According to HSE06, orthorhombic mercury magnesium selenide (HgMgSe2) (space group No. 26) (+1.2% isotropic strain within the (001) plane) has a calculated bandgap energy of 1.56 eV.

According to HISS, Sr7CaAs4 (space group R3m) has a near-Fermi-level density of states (DOS, window half-width ≈ 0.4 eV) of 0.419 states/eV per atom.

According to r²SCAN, alpha-ZnP2 (space group P43212) (+3% shear strain between [001] and [100]) has a wavenumber of the lowest-lying optical phonon at the Brillouin zone centre (negative if imaginary) of 60.01 cm⁻¹, a mean electronic dielectric constant ε∞ of 9.031 and a n_avg (long-wavelength limit, mean over directions) of 3.005. Experiment gives unstrained ZnP2 (P41212) a refractive index of 3.115 (single crystal, at 632.8 nm, along c, 293 K).

At the HSE06 level, tetragonal hafnium zirconium oxide (HfZrO4) (space group No. 115) (m/n superlattice, m = 1, n = 1) shows a calculated bandgap energy of 5.94 eV.

At the GGA-PBEsol level, tetragonal HfTi5W2Zn4 intermetallic (space group No. 139) shows a formation enthalpy of -0.18 eV/atom.

According to HSE12s, Al (shear strain of +3.38% between the [001] and [110] directions) has a calculated bandgap energy of 0.00 eV. As measured, unstrained Al (Fm-3m) has a band gap of 0 eV (a metal, no gap).

At the PBEsol+SOC level, Ni3Pb (space group P63/mmc) shows a near-Fermi-level density of states (DOS, window half-width ≈ 0.2 eV) of 0.716 states/eV per atom.

According to r²SCAN, monoclinic Pd5Sn intermetallic (space group No. 12) (+1.5% isotropic strain within the (010) plane) has a calculated bandgap energy of 0.00 eV.

According to PET-OMAD-S (machine-learned potential), cubic magnesium lanthanum oxide (MgLa3O) (space group No. 221) has a cell volume per atom of 26.4 A^3/atom.

At the optPBE-vdW level, monoclinic AlGaInYAs4 (space group No. 6) shows an effective mass of electrons of 0.08 m_e.

At the HSE06 level, tetragonal Al2B3N5 (space group No. 119) (under 2 GPa) shows a calculated direct gap Eg,dir of 4.629 eV.

At the PET-OMAD-S (machine-learned potential) level, orthorhombic Sr2AgCd intermetallic (space group No. 38) (remark: without LO-TO splitting) shows a highest Γ-point phonon frequency of 123 cm⁻¹.

According to r²SCAN, rhombohedral HfSi5C6 (space group No. 146) (+3% isotropic strain within the (0001) plane) has a static εr of 14.0.

According to MACE-MPA-0 (machine-learned potential), Re4S4TeSe3 (space group R3m) has a formation enthalpy of -0.48 eV/atom.

At the revTPSS level, hexagonal TiAl2 intermetallic (space group No. 194) (at the lattice parameters of ScAl2) shows a calculated bandgap energy of 0.00 eV.

At the GGA-PBEsol level, tetragonal Pd4Ni intermetallic (space group No. 139) (uniaxially strained by +2% along [110], zero transverse strain) shows a near-Fermi-level density of states (DOS, window half-width ≈ 0.2 eV) of 1.652 states/eV per atom, a spin polarisation near the Fermi level of -42.40 %, a largest atomic spin magnetic moment of 0.929 Bohr magnetons, a strain energy per atom of 4.519 meV per atom and an applied uniaxial stress (σ > 0 for tension) of 5.032 GPa.